{"formula": "(C10H10N2)(C4O4)", "sg": "P-1, triclinic", "xc": "r2SCAN+rVV10 shifted to the HSE06 gap", "static refractive index n(0)": 1.84, "clamped-ion dielectric permittivity ε(∞)": 3.38, "optical constant n at 589 nm": 1.89, "optical birefringence (λ → ∞)": 0.562, "birefringence at 589 nm": 0.628, "Abbe no.": 20}
{"formula": "Na3Cr2SbTe6", "sg": "C2/m", "xc": "r2SCAN+rVV10 shifted to the HSE06 gap", "static refractive index n(0)": 3.57, "clamped-ion dielectric permittivity ε(∞)": 12.7, "optical constant n at 589 nm": 4.06, "optical birefringence (λ → ∞)": 0.616, "birefringence at 589 nm": 0.690, "E_onset (direct absorption, α = 1/μm) [eV]": 0.69}
{"formula": "rubidium uranium sulfide (Rb5US5)", "sg": "C2/m, monoclinic", "xc": "r2SCAN+rVV10 shifted to the HSE06 gap", "static refractive index n(0)": 1.98, "clamped-ion dielectric permittivity ε(∞)": 3.90, "optical constant n at 589 nm": 2.10, "optical birefringence (λ → ∞)": 0.014, "birefringence at 589 nm": 0.070, "E_onset (direct absorption, α = 1/μm) [eV]": 2.85}
{"formula": "In2Sn2S5", "sg": "C2/m", "xc": "r2SCAN+rVV10 shifted to the HSE06 gap", "static refractive index n(0)": 2.87, "clamped-ion dielectric permittivity ε(∞)": 8.22, "optical constant n at 589 nm": 3.38, "optical birefringence (λ → ∞)": 0.382, "birefringence at 589 nm": 0.942, "E_onset (direct absorption, α = 1/μm) [eV]": 1.02}
{"formula": "Rb3Ta3O12B2", "sg": "P-62m, hexagonal", "xc": "r2SCAN shifted to the HSE06 gap", "static refractive index n(0)": 1.94, "clamped-ion dielectric permittivity ε(∞)": 3.75, "optical constant n at 589 nm": 1.98, "optical birefringence (λ → ∞)": 0.027, "birefringence at 589 nm": 0.033, "Abbe no.": 30}
{"formula": "titanium vanadium chloride (TiVCl6)", "sg": "P-31m, trigonal", "xc": "r2SCAN+U+rVV10 shifted to the HSE06 gap", "static refractive index n(0)": 2.27, "clamped-ion dielectric permittivity ε(∞)": 5.14, "optical birefringence (λ → ∞)": 0.789, "birefringence at 589 nm": 1.806, "E_onset (direct absorption, α = 1/μm) [eV]": 1.49, "computed absorption threshold measured from the band-gap energy [eV]": 0.02}
{"formula": "C4H16Cd2O15S", "sg": "C2/c, monoclinic", "xc": "r2SCAN+rVV10 shifted to the HSE06 gap", "static refractive index n(0)": 1.56, "clamped-ion dielectric permittivity ε(∞)": 2.44, "optical constant n at 589 nm": 1.57, "optical birefringence (λ → ∞)": 0.101, "birefringence at 589 nm": 0.105, "Abbe no.": 68}
{"formula": "potassium sodium tantalum chloride (KNaTaCl6)", "sg": "P-31c, trigonal", "xc": "r2SCAN+rVV10 shifted to the HSE06 gap", "static refractive index n(0)": 1.75, "clamped-ion dielectric permittivity ε(∞)": 3.07, "optical constant n at 589 nm": 1.71, "optical birefringence (λ → ∞)": 0.033, "birefringence at 589 nm": 0.044, "E_onset (direct absorption, α = 1/μm) [eV]": 1.53}
{"formula": "AlNSeBr3", "sg": "P21/c", "xc": "r2SCAN+rVV10 shifted to the HSE06 gap", "static refractive index n(0)": 2.03, "clamped-ion dielectric permittivity ε(∞)": 4.12, "optical constant n at 589 nm": 2.21, "optical birefringence (λ → ∞)": 0.336, "birefringence at 589 nm": 0.563, "E_onset (direct absorption, α = 1/μm) [eV]": 2.71}
{"formula": "Li13P4N10Br3", "sg": "Fm-3m, cubic", "xc": "r2SCAN shifted to the HSE06 gap", "static refractive index n(0)": 1.89, "clamped-ion dielectric permittivity ε(∞)": 3.59, "optical constant n at 589 nm": 1.92, "Abbe no.": 42, "E_onset (direct absorption, α = 1/μm) [eV]": 5.83, "computed absorption threshold measured from the band-gap energy [eV]": 1.09}
{"formula": "LiDyRhSb", "sg": "F-43m", "xc": "r2SCAN shifted to the HSE06 gap", "remark": "4f levels left out", "static refractive index n(0)": 4.10, "clamped-ion dielectric permittivity ε(∞)": 16.8, "optical constant n at 589 nm": 4.34, "E_onset (direct absorption, α = 1/μm) [eV]": 1.35, "computed absorption threshold measured from the band-gap energy [eV]": 0.30, "E_onset (direct absorption, α = 10/μm) [eV]": 1.39}
{"formula": "Ce3ScO4Br4", "sg": "Amm2", "xc": "r2SCAN+rVV10 shifted to the HSE06 gap", "static refractive index n(0)": 1.96, "clamped-ion dielectric permittivity ε(∞)": 3.83, "optical constant n at 589 nm": 1.99, "optical birefringence (λ → ∞)": 0.080, "birefringence at 589 nm": 0.084, "Abbe no.": 43}
{"formula": "tungsten telluride (WTe2)", "sg": "R3m, rhombohedral", "xc": "r2SCAN shifted to the HSE06 gap with spin–orbit coupling", "static refractive index n(0)": 3.79, "clamped-ion dielectric permittivity ε(∞)": 14.3, "optical constant n at 589 nm": 4.31, "optical birefringence (λ → ∞)": 0.820, "birefringence at 589 nm": 0.779, "E_onset (direct absorption, α = 1/μm) [eV]": 1.14}
{"formula": "B", "sg": "Pnnm, orthorhombic", "experimental value": "B (beta-rhombohedral, R-3m): electronic permittivity = 8.4 (polycrystal, short-wavelength side of the 21 um absorption band); B (β-B, R-3m): refractive index = 3.2 (at 1000 nm)", "xc": "r2SCAN shifted to the HSE06 gap", "static refractive index n(0)": 3.22, "clamped-ion dielectric permittivity ε(∞)": 10.4, "optical constant n at 589 nm": 3.65, "optical birefringence (λ → ∞)": 0.753, "birefringence at 589 nm": 1.330, "E_onset (direct absorption, α = 1/μm) [eV]": 2.39}
{"formula": "barium strontium lead chloride (BaSr2PbCl8)", "sg": "Pmmm, orthorhombic", "xc": "r2SCAN shifted to the HSE06 gap with spin–orbit coupling", "static refractive index n(0)": 1.82, "clamped-ion dielectric permittivity ε(∞)": 3.31, "optical constant n at 589 nm": 1.86, "optical birefringence (λ → ∞)": 0.008, "birefringence at 589 nm": 0.009, "Abbe no.": 28}
{"formula": "rock salt CdS", "experimental value": "CdS (P63mc): refractive index = 2.44; CdS (wurtzite, P63mc): electronic permittivity = 5.31", "xc": "r2SCAN shifted to the HSE06 gap", "static refractive index n(0)": 2.72, "clamped-ion dielectric permittivity ε(∞)": 7.40, "optical constant n at 589 nm": 2.93, "E_onset (direct absorption, α = 1/μm) [eV]": 2.80, "computed absorption threshold measured from the band-gap energy [eV]": 1.57, "E_onset (direct absorption, α = 10/μm) [eV]": 3.38}
{"formula": "Mg4P6N12S", "sg": "I-43m, cubic", "xc": "r2SCAN shifted to the HSE06 gap", "static refractive index n(0)": 1.90, "clamped-ion dielectric permittivity ε(∞)": 3.60, "optical constant n at 589 nm": 1.93, "Abbe no.": 48, "E_onset (direct absorption, α = 1/μm) [eV]": 6.99, "computed absorption threshold measured from the band-gap energy [eV]": 0.64}
{"formula": "AuTlH2F8", "sg": "P-1, triclinic", "xc": "r2SCAN+rVV10 shifted to the HSE06 gap", "static refractive index n(0)": 1.72, "clamped-ion dielectric permittivity ε(∞)": 2.95, "optical constant n at 589 nm": 1.76, "optical birefringence (λ → ∞)": 0.246, "birefringence at 589 nm": 0.275, "E_onset (direct absorption, α = 1/μm) [eV]": 3.18}
{"formula": "zinc iron rhodium oxide (Zn2Fe3RhO8)", "sg": "R-3m, rhombohedral", "xc": "r2SCAN+U shifted to the HSE06 gap", "static refractive index n(0)": 2.25, "clamped-ion dielectric permittivity ε(∞)": 5.04, "optical constant n at 589 nm": 2.39, "optical birefringence (λ → ∞)": 0.078, "birefringence at 589 nm": 0.143, "E_onset (direct absorption, α = 1/μm) [eV]": 2.54}
{"formula": "BaInSb", "sg": "P3m1", "xc": "r2SCAN+rVV10 shifted to the HSE06 gap", "static refractive index n(0)": 4.26, "clamped-ion dielectric permittivity ε(∞)": 18.1, "optical constant n at 589 nm": 3.93, "optical birefringence (λ → ∞)": 0.648, "birefringence at 589 nm": 0.627, "E_onset (direct absorption, α = 1/μm) [eV]": 0.83}
{"formula": "barium mercury antimonide (Ba2HgSb2)", "sg": "Cmc2_1, orthorhombic", "xc": "r2SCAN shifted to the HSE06 gap with spin–orbit coupling", "static refractive index n(0)": 3.65, "clamped-ion dielectric permittivity ε(∞)": 13.3, "optical constant n at 589 nm": 4.24, "optical birefringence (λ → ∞)": 0.328, "birefringence at 589 nm": 0.505, "E_onset (direct absorption, α = 1/μm) [eV]": 0.56}
{"formula": "NiLiPO4", "sg": "Pnma, orthorhombic", "experimental value": "refractive index = 1.709 (single crystal, at 632.8 nm, middle principal value, Brewster angle)", "xc": "r2SCAN+U shifted to the HSE06 gap", "static refractive index n(0)": 1.71, "clamped-ion dielectric permittivity ε(∞)": 2.93, "optical constant n at 589 nm": 1.73, "optical birefringence (λ → ∞)": 0.022, "birefringence at 589 nm": 0.022, "Abbe no.": 60}
{"formula": "cesium mercury fluoride (Cs2Hg2F7)", "sg": "P-1, triclinic", "xc": "r2SCAN shifted to the HSE06 gap", "static refractive index n(0)": 2.43, "clamped-ion dielectric permittivity ε(∞)": 5.90, "optical birefringence (λ → ∞)": 1.705, "birefringence at 589 nm": 1.298, "E_onset (direct absorption, α = 1/μm) [eV]": 0.79, "computed absorption threshold measured from the band-gap energy [eV]": 0.08}
{"formula": "francium lead bismuth chloride (FrPbBiCl6)", "sg": "P312, trigonal", "xc": "r2SCAN shifted to the HSE06 gap with spin–orbit coupling", "static refractive index n(0)": 1.86, "clamped-ion dielectric permittivity ε(∞)": 3.46, "optical constant n at 589 nm": 1.93, "optical birefringence (λ → ∞)": 0.014, "birefringence at 589 nm": 0.019, "Abbe no.": 15}